DFT results

α-Ti in P63/mmc (-2.4% biaxial strain in the (0001) plane) was studied in SevenNet-0 (machine-learned potential), where its cell volume per atom equals 17.2 Å³ per atom. Experiment gives unstrained Ti (P63/mmc) a volume of 17.66 Å³/atom (diffraction).

VHf2NbC4 in Pmmm (-3% biaxial strain in the (001) plane) was studied in GGA-PBEsol, where its cell volume per atom equals 10.7 Å³ per atom.